First-principles data

rhombohedral Sc₃VRu₄ (R3̄m) (+1.5% biaxial strain in (0001), no Poisson relaxation) was studied in PET-OMat-S (machine-learned potential), where its energy relative to the unstrained cell equals 7.381 meV/atom and its mean in-plane stress, positive in tension equals 4.849 GPa.
Within HSE06+D3(BJ), monoclinic AsOF (P2₁) (biaxial ε∥ = -1%, (010) plane) is found to have a computed smallest direct gap of 5.620 eV.
Within MACE-MPA-0 (machine-learned potential), CuGeSbSe (R3m) is found to have an elastic constant C44 of 15.71 GPa, a Poisson's ratio (Hill average) of 0.324, a longitudinal speed of sound in a polycrystal of 3.685 km/s, a transverse speed of sound in a polycrystal of 1.881 km/s and an elastic Debye temperature of 213.8 K.
HfSn4Se10 (P-3m1) (-1% biaxial strain in the (0001) plane) was studied in r2SCAN+D3(BJ), where its hole mass (harmonic mean over directions) equals 0.309 m_e, its energy relative to the unstrained cell equals 2.363 meV/atom and its mean in-plane stress, positive in tension equals -1.427 GPa.
orthorhombic CaNi₂Pd₂Ga₆ (Amm2) was studied in r2SCAN+rVV10, where its density of states within about 0.4 eV of the Fermi level equals 0.358 states/eV per atom.
trigonal Re₄Se₅Te₃ (P3m1) was studied in rev-vdW-DF2 (remark: doubtful: it relaxed to a cell whose proportions differ from the given one's by over 8%), where its density of states within about 0.4 eV of the Fermi level equals 0.851 states/eV per atom.
NbZr5N5 (C2/m) was studied in r²SCAN, where its mean distance from the Nb site to its 6 nearest neighbours equals 2.271 Å.
MnPt4CoNi3 (Imm2) (+1% biaxial strain in the (001) plane) was studied in HSE06, where its density of states within about 0.2 eV of the Fermi level equals 0.417 states/eV per atom, its spin polarisation near the Fermi level equals -13.41 % and its largest spin moment on one atom equals 4.130 μB.
monoclinic CsRbAg₆Te₄ (C2/m) ([001] axis strained uniaxially by +1.6%) was studied in HSE06 (remark: doubtful: the result may have an error that comes from the set-up or the analysis), where its hole mass (harmonic mean over directions) equals 0.650 m_e.
tetragonal FrRb₂NbTe₄ (I4̄2m) was studied in SOGGA11, where its energy of formation equals -0.82 eV per atom.
Within HSE06, tetragonal ZrNb₄Co (P4/mmm) is found to have a volume of 17.2 Å³ per atom.
orthorhombic TiNiSi₃ (Cmmm) was studied in PBEsol, where its volume equals 14.0 Å³ per atom.
Within HSE06, monoclinic Au₆Sn₅ (C2/c) (biaxial ε∥ = -0.75%, (001) plane) is found to have a volume of 22.5 Å³ per atom.
Within HSE12, monoclinic CuSnO₂ (C2/m) (biaxial ε∥ = -4.5%, (010) plane) is found to have a net moment of 0.00 μB per atom.
monoclinic WTiSn₂Se₈ (C2/m) was studied in TPSS (remark: doubtful: it includes the strain energy of another functional's geometry), where its energy of formation equals -0.51 eV per atom.
rhombohedral In₇GaN₅Sb₃ (R3m) was studied in vdW-DF (remark: doubtful: it includes the strain energy of another functional's geometry), where its energy of formation equals 0.17 eV per atom.
trigonal PtAg₃Au₃In₅ (P3m1) was studied in HSE06, where its computed band gap equals 0.00 eV.
Within PBEsol, cubic Mn₂CoSi (F4̄3m) is found to have a density of states within about 0.2 eV of the Fermi level of 0.772 states/eV per atom, a mean Fermi velocity of 1.364 10⁵ m/s, a spin polarisation near the Fermi level of 97.61 % and a largest spin moment on one atom of 2.494 μB.
Experiment gives unstrained MnSO4 (Cmcm) an ordered moment of 4.8 μB (for Mn, 4.2 K, neutron powder diffraction). orthorhombic MnSO₄ (Cmcm) (biaxial ε∥ = -2.4%, (001) plane) was studied in SCAN, where its largest spin moment on one atom equals 4.598 μB.
tetragonal Cd₂GeO₄ (I4̄2d) was studied in PBEsol, where its elastic Debye temperature equals 236.3 K.
Within PBEsol, tetragonal Hf₃Mo₂C₃N₂ (I4/mmm) (remark: without LO-TO splitting) is found to have a top optical phonon of 677 cm⁻¹.
Within r²SCAN, hexagonal CsHfCl₃ (P6₃/mmc) (remark: doubtful) is found to have a density of states within about 0.2 eV of the Fermi level of 0.419 states/eV per atom.
monoclinic Mn₈Te₃Se₅ (Cm) was studied in rVV10 (remark: not the ground state), where its energy of formation equals -0.10 eV per atom.
GeSbTe3 (R3m) was studied in vdW-DF2, where its density of states within about 0.2 eV of the Fermi level equals 0.521 states/eV per atom.